Lattice constant a: theory against experiment

Na2Ti2Sb2O (I4/mmm). In the lab it is 4.144 Å (anti-K2NiF4 type), 4.153 Å (diffraction) and 4.16 Å (anti-K2NiF4 type, 150 K, powder neutron diffraction). Calculations give 4.089 Å with DFT (PBEsol), 4.168 Å with DFT (r2SCAN), 4.043 Å with DFT-LDA, 4.204 Å with PBE0 and 4.198 Å with hybrid DFT (HSE06).

Mg2La (Fd-3m). In the lab it is 8.787 Å (diffraction), 8.774 Å (diffraction) and 8.77 Å (Cu2Mg type (C15)). Calculations give 8.678 Å with DFT (PBEsol).

Sm3NiGaS7 (P63). In the lab it is 9.68 Å (powder XRD). Calculations give 9.744 Å with DFT (PBE).

bcc Cr. Experiment gives 2.885 Å (bcc, 293 K). Calculations give 2.82 Å with DFT (r2SCAN), 2.836 Å with vdW-DF3-opt2, 2.866 Å with DFT (PBE), 2.813 Å with DFT (PBEsol) and 3.059 Å with hybrid DFT (HSE06).

NdP (Fm-3m). Experiment gives 5.83 Å (NaCl type (B1)). Calculations give 5.775 Å with DFT (PBEsol).

alpha-RbN3 (I4/mcm). Measurements give 6.36 Å (tetragonal) and 6.31 Å (diffraction). Calculations give 6.313 Å with DFT (r2SCAN) and 6.374 Å with hybrid DFT (HSE06).

YCuSn (P63mc). In the lab it is 4.513 Å (powder and single-crystal XRD). Calculations give 4.512 Å with DFT (r2SCAN) and 4.478 Å with DFT (PBEsol).

AlB2-type YbB2. Experiment gives 3.25 Å (AlB2 type) and 3.25 Å (hexagonal). Calculations give 3.228 Å with DFT (r2SCAN).